| crystal | space group | case | functional | V/N [A^3/atom] | observed |
|---|---|---|---|---|---|
| CaNiMn3O8 | R-3m | - | PBE+U | 12.9 | - |
| wurtzite SiGe | - | biaxial ε∥ = +1.2%, (0001) plane | DFT (PBEsol) | 21.9 | - |
| Li3PS4 | I-42m | +2% uniaxial strain along [110] | RPBE+D3 | 19.2 | - |
| SrMgHfTiO6 | Pmm2 | - | SevenNet-0+D3(BJ) (machine-learned potential) | 13.2 | - |
| Hf5N5O2 | C2/m | - | vdW-DF2 | 12.4 | - |
| HfSnO4 | P-4m2 | at 10 GPa | MACE-MPA-0 (machine-learned potential) | 10.9 | - |
| CoZnMn4O8 | F-43m | - | PBE+U | 11.2 | - |
| Ag2ZnC4N4S4 | C2/c | +1.5% uniaxial strain along [100] | PET-OMat-S (machine-learned potential) | 22.5 | unstrained Ag2ZnC4N4S4 (C2/c): volume 19.50 Å³/atom (178 K, diffraction) |